DFT results

C24H16Cd2N18 [#2] was studied in r2SCAN+rVV10, where its Pugh's ductility index (B/G) equals 2.29, its longitudinal sound velocity equals 3.18 km s⁻¹, its transverse wave speed c_T equals 1.67 km s⁻¹, its v_m equals 1.87 km s⁻¹, its Debye temperature T_D equals 254 K and its amorphous limit of the lattice thermal conductivity equals 0.76 W/mK.

Li4PtGaO6 [#5] was studied in DFT-r2SCAN, where its Pugh's ductility index (B/G) equals 1.73, its longitudinal sound velocity equals 5.79 km s⁻¹, its transverse wave speed c_T equals 3.31 km s⁻¹, its v_m equals 3.68 km s⁻¹, its Debye temperature T_D equals 528 K and its amorphous limit of the lattice thermal conductivity equals 1.6 W/mK.

Mn3Pd4Ga [#139] was studied in DFT-r2SCAN (remark: metallic, and in good metals electrons carry most of the heat), where its Pugh's ductility index (B/G) equals 2.30, its longitudinal sound velocity equals 4.97 km s⁻¹, its transverse wave speed c_T equals 2.61 km s⁻¹, its v_m equals 2.92 km s⁻¹, its Debye temperature T_D equals 354 K and its amorphous limit of the lattice thermal conductivity equals 0.94 W/mK.

Within DFT-r2SCAN, Ti6GaAl [#187] (remark: metallic, and in good metals electrons carry most of the heat) is found to have a Pugh's ductility index (B/G) of 1.90, a longitudinal sound velocity of 6.40 km s⁻¹, a transverse wave speed c_T of 3.56 km s⁻¹, a v_m of 3.96 km s⁻¹, a Debye temperature T_D of 465 K and an amorphous limit of the lattice thermal conductivity of 1.2 W/mK. When Ti3Al0.5Ga0.5 (alloy, P63/mmc) is measured, the Debye temperature is 465 K (calorimetric, specific heat).

Within DFT-r2SCAN, ZnGa2Se4 [P-42m] is found to have a Pugh's ductility index (B/G) of 1.67, a longitudinal sound velocity of 4.16 km s⁻¹, a transverse wave speed c_T of 2.40 km s⁻¹, a v_m of 2.66 km s⁻¹, a Debye temperature T_D of 275 K and an amorphous limit of the lattice thermal conductivity of 0.60 W/mK.

TaCoRhIr [Pmmm] was studied in DFT-r2SCAN (remark: metallic, and in good metals electrons carry most of the heat), where its Pugh's ductility index (B/G) equals 1.88, its longitudinal sound velocity equals 5.34 km s⁻¹, its transverse wave speed c_T equals 2.98 km s⁻¹, its v_m equals 3.32 km s⁻¹, its Debye temperature T_D equals 410 K and its amorphous limit of the lattice thermal conductivity equals 1.1 W/mK.

LiAc4CuO8 [Cmmm] was studied in DFT-r2SCAN, where its Pugh's ductility index (B/G) equals 2.29, its longitudinal sound velocity equals 4.67 km s⁻¹, its transverse wave speed c_T equals 2.45 km s⁻¹, its v_m equals 2.74 km s⁻¹, its Debye temperature T_D equals 325 K and its amorphous limit of the lattice thermal conductivity equals 0.84 W/mK.

Within DFT-r2SCAN, Co2MnAl [#123] (remark: metallic, and in good metals electrons carry most of the heat) is found to have a Pugh's ductility index (B/G) of 1.62, a longitudinal sound velocity of 7.00 km s⁻¹, a transverse wave speed c_T of 4.07 km s⁻¹, a v_m of 4.52 km s⁻¹, a Debye temperature T_D of 599 K and an amorphous limit of the lattice thermal conductivity of 1.7 W/mK.